Calculated properties

formula & symmetry & case & functional & remark & average volume per atom [Å^3/atom] & measured \\
\hline
SiGeO4 & Cmmm & - & SevenNet-0 (machine-learned potential) & - & 8.9 & - \\
MnFePtNi & Pmmm & - & PBEsol & not the ground state & 12.1 & - \\
lonsdaleite Ge & - & +2.4% biaxial strain in the (0001) plane & GFN1-xTB (tight binding) & - & 25.2 & unstrained Ge (Fd-3m): volume = 22.63 Å³/atom (diffraction) \\
zinc-blende TaN & F-43m & - & PBEsol & - & 13.1 & TaN (P6/mmm): volume = 11.31 Å³/atom (diffraction) \\
monoclinic Mg4ZrSnO8 (magnesium zirconium tin oxide) & P2/m & +1.5% biaxial strain in the (001) plane & PBEsol & - & 11.5 & - \\
t-HfO2 & - & +1% biaxial strain in the (001) plane & PBE & - & 11.4 & unstrained HfO2 (P21/c): volume = 11.53 Å³/atom (diffraction) \\
YSc3AlN5 & Cm & -1% biaxial strain in the (010) plane & PET-OMat-S+D3(BJ) (machine-learned potential) & - & 11.2 & - \\
orthorhombic ordered Hf0.25Ti0.75Si & Pmmm & - & PBE & - & 15.4 & - \\
tetragonal Nb2RuPt intermetallic & P4/mmm & - & vdW-DF2 & - & 17.5 & - \\
trigonal NbW2CN2 & P3m1 & at 8 GPa & r2SCAN & - & 12.2 & - \\
HfZr4V2N7 & Cm & +2% biaxial strain in the (001) plane & PET-MAD-S 1.6 (machine-learned potential) & - & 11.5 & - \\
rhombohedral ZrTaC2 (zirconium tantalum carbide) & R-3m & +2.4% uniaxial strain along [0001] & PET-OMat-S (machine-learned potential) & - & 12.2 & - \\
orthorhombic tridymite (SiO2) & C2221 & - & MACE-MPA-0 (machine-learned potential) & - & 15.8 & volume = 15.08 Å³/atom (diffraction) \\
Sc3GaAs4 & P3m1 & - & r2SCAN & - & 25.0 & - \\
orthorhombic TiNbAl6 intermetallic & Cmmm & -1% uniaxial strain along [100] & PET-OMat-S (machine-learned potential) & - & 15.8 & - \\
Hg2ZnTe3 & Imm2 & -2.25% uniaxial strain along [100] & r2SCAN & - & 32.7 & - \\
B4 MgO & - & - & PBE & - & 12.4 & MgO (Fm-3m): volume = 9.35 Å³/atom (300 K, diffraction) \\
trigonal GaAl3In2N6 (gallium aluminum indium nitride) & P3m1 & - & PET-MAD-S 1.6 (machine-learned potential) & - & 12.2 & - \\
Al2PAs & P-4m2 & - & RPBE+D3+SOC & - & 21.8 & - \\
tetragonal CaHg2Sb2 (calcium mercury antimonide) & I4/mmm & at 2 GPa & PET-MAD-S 1.6 (machine-learned potential) & doubtful: it relaxed to a cell whose proportions differ from the given one's by over 8% & 28.3 & - \\
monoclinic Ti4CN3 & C2/m & -1% biaxial strain in the (010) plane & MACE-MPA-0 (machine-learned potential) & - & 9.5 & - \\
monoclinic ordered NiSi0.25Ge0.75 & Pm & -2% uniaxial strain along [010] & PET-OMAD-S (machine-learned potential) & - & 12.8 & - \\
zinc-blende CdTe & F-43m & - & Stillinger-Weber (force field) & - & 34.0 & volume = 34.01 Å³/atom (diffraction) \\
tetragonal Ni2B (nickel boride) & I4/mcm & - & PET-OMat-S (machine-learned potential) & - & 8.7 & volume = 8.82 Å³/atom (diffraction) \\
monoclinic W3TaSi5 (tungsten tantalum silicide) & Cm & - & PBEsol & - & 14.4 & - \\
monoclinic BiInO2Se & P2/m & at 10 GPa & PBEsol & - & 17.2 & - \\
rhombohedral Ti2TaNbCo8 intermetallic & R3m & +1.5% uniaxial strain along [11-20] & MACE-MPA-0 (machine-learned potential) & - & 12.7 & - \\
Cr4MoN5 & R-3m & - & PBE & - & 9.2 & - \\
cubic MgZnAl4O8 (magnesium zinc aluminum oxide) & F-43m & - & r2SCAN & - & 9.4 & - \\
monoclinic TaNbO5 (tantalum niobium oxide) & P2/m & -1.5% biaxial strain in the (100) plane & PBEsol & - & 16.8 & - \\
rhombohedral GaS (gallium sulfide) & R-3m & - & SevenNet-0+D3(BJ) (machine-learned potential) & - & 21.7 & GaS (P63/mmc): volume = 21.57 Å³/atom (diffraction) \\
RbSbF6 & R-3 & - & SevenNet-l3i5 (machine-learned potential) & - & 17.8 & - \\